DFT results

GaMgInO₄ (R3m, #160), pressure: 7.5 GPa by SevenNet-l3i5 (machine-learned potential) -> V/N 11.5 Å³/atom
Ga₂AlN₃ (P3m1, #156) by PET-MAD-S 1.6+D3(BJ) (machine-learned potential) -> enthalpy of formation -1.04 eV atom⁻¹
vacancy-ordered double perovskite cesium titanium(IV) chloride, [110], [001] shear strain component = +2.25% by GGA-PBE -> computed direct band gap 2.296 eV
PbSiCSn (P3m1, #156) by GGA-PBEsol -> electronic DOS in a window of about ±0.2 eV centered on the Fermi energy 0.280 states/eV per atom
Ga₂NAs (Pm, #6) by PET-OMat-S (machine-learned potential) -> enthalpy of formation -0.13 eV atom⁻¹
Dy₁₇La₂Cr₄ (I4̄2m, #121) by GGA-PBE -> V/N 29.6 Å³/atom
InAlMgO₄ (R3m, #160), [112̄0], [0001] shear strain component = +4.5% by LDA (remark: doubtful) -> directional harmonic mean hole mass ⟨1/mh*⟩⁻¹ 2.117 m_0
Mg₃SSe₂ (P3m1, #156), under uniaxial strain of -1.5% in the [112̄0] direction, other dimensions fixed by GW (G0W0 from PBE) -> computed energy gap 3.89 eV
α-MoSi2 (I4/mmm), at 8 GPa by GGA-PBEsol -> electronic DOS in a window of about ±0.2 eV centered on the Fermi energy 0.084 states/eV per atom
beta-trilithium antimonide, (111) biaxial strain, ε = +1.2% by GLLB-SC -> average electron effective mass 0.36 m_0
InAl₂As₃ (Imm2, #44) by PET-OMAD-S (machine-learned potential) -> incompressibility 62 GPa
Pb₄SSe₂Te (R3m, #160), (0001) biaxial strain, ε = +1% by PET-OMat-S (machine-learned potential) -> energy relative to the unstrained structure 1.094 meV/atom, average in-plane stress (tensile positive) 0.562 GPa
Ti₂SnO₆ (C2, #5), (001) biaxial strain, ε = -1% by GGA-PBEsol (remark: doubtful) -> average electron effective mass 2.05 m_0
Fe₂S₂Se, sheet by WC (remark: not the ground state; doubtful) -> magnetization M 0.33 μ_B/atom
MgTaO₃ (Pm3̄m, #221) by GGA-PBEsol -> V/N 12.5 Å³/atom
Cr2Te3 (P-31c) by HSEsol -> highest spin moment of any atom 3.399 μ_B [observed: ordered moment = 2.78 μB (for Cr, the largest of three Cr sites, by neutron scattering, on a single crystal)]
B₃AlIn₂N₆ (P31m, #157) by SevenNet-l3i5 (machine-learned potential) -> V/N 10.0 Å³/atom
PdNiGeSi (Pmc2₁, #26), +2.4% [100] uniaxial strain by PET-OMat-S (machine-learned potential) -> energy relative to the unstrained structure 1.101 meV/atom, uniaxial stress (tension positive) 1.118 GPa
zincblende gallium monoarsenide (F4̄3m, #216), pressure: 4 GPa by PBEsol0 -> computed energy gap 1.73 eV [observed: GaAs (F-43m) at ambient pressure: band gap = 1.43 eV (bulk)]
GeSi₂ (Imma, #74) by GGA-PBEsol -> V/N 20.9 Å³/atom
In5AlP5As (P3m1), +2.4% uniaxial strain along [1-100] by GGA-PBEsol -> computed energy gap 0.33 eV
Ga₂InAlSb₄ (P3m1, #156) by GGA-PBEsol (remark: without LO-TO splitting) -> maximum zone-center phonon frequency (no LO-TO splitting) 311 1/cm
KBiTi₂O₆ (P4/mmm, #123), in the unit cell of KBiHf₂O₆ by GGA-PBEsol (remark: doubtful) -> average electron effective mass 0.78 m_0
InGa₃AlSb₅ (Imm2, #44) by r²SCAN -> computed energy gap 0.20 eV